Computed values

SevenNet-l3i5 (machine-learned potential) run on tetragonal V₂ZnO₄, (001) in-plane biaxial strain of +2% finished: volume = 11.3 Å³/atom [lab value: unstrained V2ZnO4 (Fd-3m): volume 10.62 Å³/atom (diffraction)]
rev-vdW-DF2 run on NbPt2S4Te2 (C2/m), on the lattice of VPt2S4Te2 finished: density of states within about 0.2 eV of the Fermi level = 0.569 states/eV per atom
HSE06 hybrid DFT run on KCaSbBr2Cl4 (C2) finished: electron effective mass = 1.11 m_e
r2SCAN meta-GGA run on MoRuCo (Amm2), -1% biaxial strain in the (001) plane finished: longest distance from Mo to its first shell of neighbours = 2.890 Å, strain normal to the (001) plane = 0.830 %
HSE06 hybrid DFT run on In2TaPO8 (Cmmm), at 6 GPa finished: theoretical smallest direct gap = 3.168 eV
vdW-DF2 run on tetragonal Sn₂Cu₃Sb (P4/mmm) (remark: doubtful: it includes the strain energy of another functional's geometry) finished: formation energy = 0.49 eV/atom
r2SCAN meta-GGA run on monoclinic WCuO₃F₂ (P2₁/m), at 16 gigapascals finished: longest distance from O to its first shell of neighbours = 1.875 Å, change in volume = -13.09 %
MACE-MPA-0 (machine-learned potential) run on tetragonal CuCaAs (I4₁md) (remark: without LO-TO splitting) finished: highest zone-center phonon = 218 cm-1
DFT-LDA run on Rb2CuVCl6 (P-3m1) finished: magnetic moment = 0.20 μB/atom
HSE06 hybrid DFT run on rhombohedral Mg₃Hg₂Se₅ (R3m) finished: theoretical smallest direct gap = 1.034 eV
MACE-MPA-0+D3(BJ) (machine-learned potential) run on Ga2Al4P3As3 (Pm), -1.5% biaxial strain in the (001) plane finished: volume = 21.0 Å³/atom
MACE-MPA-0+D3(BJ) (machine-learned potential) run on YNbSe4 (I41/a) finished: formation energy = -0.99 eV/atom